We ran HSE on fluorite-type MgF2 [Fm-3m] and found that its volume per atom is 10.0 Å3/atom. Experiment gives MgF2 (P42/mnm) a volume of 10.88 Å³/atom (diffraction).
We ran r²SCAN on trigonal NaMg2Pd2Pt [P-3m1] and found that its volume per atom is 16.0 Å3/atom.
We ran r2SCAN+rVV10 on tetragonal ThBiSb [I4/mmm] and found that its volume per atom is 30.8 Å3/atom.
When hexagonal Ti2NbC3 [P6_3/mmc] is calculated with r²SCAN, the volume per atom is 10.5 Å3/atom.
When orthorhombic Na5CaSnSb [Pmm2] is calculated with r2SCAN+rVV10, the volume per atom is 26.9 Å3/atom.
When triclinic Li2CoIO6 [P-1] is calculated with r2SCAN+U, the volume per atom is 9.9 Å3/atom.
We ran r²SCAN on Li2BeCl4 [R-3] and found that its volume per atom is 22.7 Å3/atom.
We ran r2SCAN+rVV10 on trigonal Tc2C [P-3m1] and found that its volume per atom is 11.4 Å3/atom.